Calculated properties

Formula, Space group, System, measured, Functional, Remark, Result
Fe2Co2Pt3, I4mm, -, -, DFT (LDA), -, N(E) within ~0.2 eV of EF 0.920 states/eV per atom; spin polarisation of the electronic states near the Fermi level -53.03 %; largest single-site spin moment (m_max) 2.832 μ_B
beta-gallium sesquioxide, -, "+4.5% uniaxial strain along [100], other dimensions held", "unstrained Ga2O3 (β, C2/m): smallest direct gap 4.9 eV (ARPES)", HSE06@PBE, -, computed lowest direct band-gap energy E_dir 3.617 eV
Ni₃AgAl₄, "Cmmm, no. 65", +1.5% biaxial strain in the (001) plane, -, DFT-PBEsol, -, cell parameter a 6.152 Å; lattice parameter b 12.01 Å; c-axis lattice parameter 2.796 Å; crystallographic density Dx 6.298 g/cm^3; average nearest-neighbour interatomic distance 2.544 Å; shortest Ni nearest-neighbour distance 2.514 Å
Cd₂SeTe, "P-4m2, no. 115", -, -, r²SCAN+rVV10+SOC, -, relative energy vs. the R3m polymorph -4.42 meV/atom
Rb₂CuBiCl₆, "P-3m1, no. 164", -, -, DFT-PBEsol, -, cell parameter a 7.210 Å; c-axis lattice parameter 6.198 Å; crystallographic density Dx 3.905 g/cm^3; average nearest-neighbour interatomic distance 2.761 Å
Sc₂InGaO₆, "Cm, no. 8", -, -, DFT-PBE, -, computed band gap 2.85 eV
SrPd₂As₂, "I4/mmm, no. 139", -, -, MS2, -, ΔEf -0.80 eV/atom
rutile niobium(IV) oxide, -, -, "NbO2 (tetragonal, I41/a): bulk modulus 235.8 GPa (298 K, adiabatic, Hill average from single-crystal constants, ultrasonic pulse)", DFT-PBEsol, -, bulk elastic modulus 254 GPa
Rh₂Ni, "P-3m1, no. 164", -, -, MACE-MPA-0 (machine-learned potential), -, ΔEf 0.04 eV/atom
caesium lead bromide (CsPbBr₃), "Amm2, no. 38", -, -, MS2, -, computed band gap 2.03 eV
KFeHf2O6, Amm2, -, -, mBJ, -, magnetic moment per atom 0.50 Bohr magnetons per atom
B2 MnPd, Pm-3m, -2% uniaxial strain along [001], "unstrained MnPd (P4/mmm): ordered moment 4.4 μB (for Mn, neutron diffraction)", DFT-PBEsol, -, N(E) within ~0.4 eV of EF 0.574 states/eV per atom; largest single-site spin moment (m_max) 3.787 μ_B; strain-induced change in total energy -3.633 meV/atom; stress along the uniaxial loading direction (positive for tension) 2.513 GPa
tetragonal scheelite NaO₄I, -, +1.5% biaxial strain in the (001) plane, -, DFT-PBE, -, ε⊥ (normal to the (001) plane) -1.338 %
KSrHfBiO₆, "F-43m, no. 216", -, -, DFT-PBEsol, doubtful, computed band gap 1.72 eV
MgSnO₂, "P4mm, no. 99", -, -, rev-vdW-DF2, -, cell volume per atom 16.5 Å3/atom
TiV₂NbO₈, "Pm, no. 6", -, -, DFT-PBEsol, -, ΔEf -2.61 eV/atom
HfTaSi₄, "F222, no. 22", -, -, revTPSS, -, N(E) within ~0.2 eV of EF 0.231 states/eV per atom
Ge₃Si₇, "Cm, no. 8", -2.4% uniaxial strain along [010], -, SevenNet-l3i5 (machine-learned potential), -, cell volume per atom 21.1 Å3/atom
TaAl, "R-3m, no. 166", -, -, DFT-PBE, -, second-order elastic constant C33 305.0 GPa; second-order elastic constant C44 30.62 GPa
B4P2AsSb, Pmm2, +1% uniaxial strain along [001], -, GFN1-xTB (tight binding), -, cell volume per atom 13.4 Å3/atom
HfZrO4, P21212, -, -, DFT-PBEsol, -, cell volume per atom 12.1 Å3/atom
NiPdSi₂, "Pmn2₁, no. 31", on the lattice of PtPdSi2, -, DFT-PBE, -, N(E) within ~0.2 eV of EF 0.297 states/eV per atom
indium monophosphide (InP), "R-3m, no. 166", -, "InP (F-43m): shear modulus 33 GPa, Young's modulus 86 GPa", PBE+D3(BJ), -, G_Hill 30.26 GPa; Young's modulus E in the Hill approximation 77.33 GPa; second-order elastic constant C11 101.2 GPa; second-order elastic constant C12 36.85 GPa; second-order elastic constant C13 27.17 GPa
rock-salt scandium(III) nitride, -, -1% biaxial strain in the (001) plane, -, SevenNet-l3i5 (machine-learned potential), -, softest optical mode frequency at q = 0 (negative if unstable) 288.8 cm^-1
L1₀-ordered AuAg, -, -, -, MACE-MPA-0 (machine-learned potential), -, bulk elastic modulus 103 GPa
HfMoSe₄, "P-4m2, no. 115", -, -, PW91, doubtful, N(E) within ~0.2 eV of EF 0.244 states/eV per atom; spin polarisation of the electronic states near the Fermi level 55.23 %
wurtzite MgS, P63mc, started as wurtzite, "MgS (cubic, Fm-3m): density 2.68 g/cm³ (theoretical density)", DFT-PBEsol, -, crystallographic density Dx 2.078 g/cm^3; average nearest-neighbour interatomic distance 2.444 Å; cell parameter a 4.026 Å; c-axis lattice parameter 6.418 Å; shortest distance between magnesium and a neighbouring atom 2.444 Å
CdMgZn₂Se₄, "P-42m, no. 111", -, -, DFT-PBEsol, -, computed lowest direct band-gap energy E_dir 1.117 eV
Cd3ZnSSe3, Cm, -, -, DFT-PBEsol, -, harmonic average of the effective mass of holes over crystal directions 0.203 m_e
Zr3GeO8, C2/m, -, Zr3GeO8 (I-42m): volume 10.91 Å³/atom (diffraction), rigid-ion Morse (force field), -, cell volume per atom 11.9 Å3/atom
MgZnCr3O8, P63mc, -, -, PBE+U, -, magnetic moment per atom 0.46 Bohr magnetons per atom
TaZrSe₄, "P2/m, no. 10", -, -, r²SCAN+D3(BJ), -, cell volume per atom 23.5 Å3/atom